Computed values

1. BiVC2 (P63mc): DFT-PBE (remark: doubtful: the gap is so narrow that the bands may be inverted) directionally averaged hole effective mass (harmonic mean) 0.442 m_e
2. GeSiO₄ (Pnc2, no. 30): DFT-PBE average volume per atom 8.8 Å3/atom
3. K2CaC2O6 (R-3m), +1.5% biaxial strain in the (0001) plane: PBE+D4 calculated minimum direct band gap 4.439 eV
4. InAlSc₂N₄ (Pmm2, no. 25), biaxially strained by -2.4% in the (001) plane: DFT-PBE calculated minimum direct band gap 1.246 eV
5. SnZnO₃ (R32, no. 155): DFT-r2SCAN (remark: without LO-TO splitting) highest phonon wavenumber at q = 0 (without LO–TO splitting) 674 cm^-1
6. HfWN2 (P-6m2), P-6m2 order with 25% unlike pairs: DFT-PBE calculated band-gap energy 0.00 eV
7. Mg₂STe (P6₃mc, no. 186): DFT-PBEsol lowest zone-center optical phonon frequency (negative if imaginary) 29.97 cm^-1
8. ideal beta-cristobalite GeO₂ (Fd3̄m, no. 227): WC average volume per atom 20.9 Å3/atom; vs measured: GeO2 (P42/mnm): volume 9.20 Å³/atom (diffraction)
9. Co₂GeSi (P2₁, no. 4), -1% uniaxial strain parallel to [100]: DFT-PBE calculated band-gap energy 0.00 eV
10. NbGe₂ (Pnma, no. 62): PW91 (remark: doubtful: it includes the strain energy of another functional's geometry) formation energy -0.24 eV atom⁻¹; vs measured: NbGe2 (P6222): formation enthalpy -20.8 kcal/mol (298 K)
11. Sn3Ge2C (Imm2): DFT-PBEsol mean density of states in a window of roughly ±0.2 eV centred on EF 0.112 states/eV per atom
12. ZnMgSrN₂ (P2/c, no. 13): PBE0 calculated band-gap energy 2.84 eV
13. Ge₂SnTiO₆ (P4/mmm, no. 123): SevenNet-l3i5 (machine-learned potential) single-crystal elastic constant C44 56.88 GPa
14. Cs4GaNbBr12 (R-3m), +1% uniaxial strain along [1-100]: PET-OMAD-S (machine-learned potential) average volume per atom 34.1 Å3/atom
15. AgPt₃ (Cmmm, no. 65): DFT-PBE average volume per atom 15.9 Å3/atom; vs measured: AgPt3 (Pm-3m): volume 14.83 Å³/atom (diffraction)
16. NaAgCl₂ (R3̄m, no. 166): PBE+D3 formation energy -1.25 eV atom⁻¹
17. Al₄PAs₂Sb (Pmm2, no. 25), +2.4% uniaxial strain parallel to [100]: DFT-PBE average volume per atom 24.6 Å3/atom
18. InB3N4 (Imm2): MACE-MPA-0 (machine-learned potential) (remark: doubtful: it includes the strain energy of another functional's geometry) formation energy -0.11 eV atom⁻¹
19. Al₃Ga₂As₅ (I4̄m2, no. 119): GFN1-xTB (tight binding) average volume per atom 22.6 Å3/atom
20. IrRuTi₂O₈ (Cmm2, no. 35): DFT (LDA) (remark: doubtful: it includes the strain energy of another functional's geometry) formation energy -2.47 eV atom⁻¹
21. NaI (Fm3̄m, no. 225), -3% uniaxial strain parallel to [111]: MACE-MPA-0 (machine-learned potential) average volume per atom 34.5 Å3/atom; vs measured: unstrained NaI (Fm-3m): volume 33.90 Å³/atom (diffraction)
22. AlGaN₂ (Pmn2₁, no. 31), +2.4% uniaxial strain parallel to [100]: WC electron effective mass 0.24 m_e
23. AgAuPd₂ (Pmm2, no. 25): SevenNet-0 (machine-learned potential) lowest zone-center optical phonon frequency (negative if imaginary) 52.77 cm^-1
24. GaIn₃TeSe₃ (Cm, no. 8), uniaxial strain ∥ [001]: +2%, transverse dimensions constant: DFT (LDA) strain energy Es 2.502 meV atom⁻¹, σ (uniaxial, tension positive) 1.354 GPa